compound & symmetry & system & theory & remark & result & measured \\
\hline
Fe5RuSi3Ti3 & Imm2 & - & r2SCAN & - & bulk modulus 252 GPa & - \\
F2Hg (1 1 0) & Fm-3m & t_film = 3.9 Å & vdW-DF & - & surface energy 0.53 J/m2 & - \\
Y2CI2 & P-3m1 & sheet, 3 layers & rVV10 & - & ionization energy 5.21 eV & - \\
ordered Mg0.25Zn0.75O & I4/mmm & - & r2SCAN+D4 & - & volume 9.5 Å³/atom & - \\
TiIrGe & P63/mmc & Zr substituting for Ti, 1 in 12 & PBEsol & - & density of states within about 0.4 eV of the Fermi level 0.617 states/eV per atom & - \\
Al2S3 & C2/m & - & MACE-MPA-0+D3(BJ) (machine-learned potential) & - & energy of formation -1.16 eV/atom & Al2S3 (P61): formation enthalpy = -724 kJ/mol (single crystal, 298 K) \\
CF2N2Sr2 (11-20) & P-3m1 & t_film = 4.0 Å & HSE06 & - & computed band gap 4.06 eV & - \\
ordered Cd0.5Hg0.5Se (0 1 0) & Cm & t_film = 6.5 Å & r2SCAN & - & electron affinity 4.31 eV & - \\
skippenite (Bi2Se2Te) & R-3m & - & r2SCANh & - & computed widest gap near the Fermi level 1.462 eV; computed gap between filled and empty levels 1.462 eV & Bi2Se2Te (alloy, R-3m): band gap = 0.25 eV (ARPES at 10-80 K) \\
Ni2Si (10-10) & P-62m & t_film = 22.1 Å & HSE06 & doubtful: it includes the strain energy of another functional's geometry & surface energy 2.29 J/m2 & - \\
Ta2NbW3 & C2/m & Mo substituting for Ta (site 2 of 3), 1 in 12 & r2SCAN & - & density of states within about 0.4 eV of the Fermi level 0.660 states/eV per atom & - \\
CdHg8S4Se6Zn & C222 & - & r2SCAN & - & volume 27.3 Å³/atom & - \\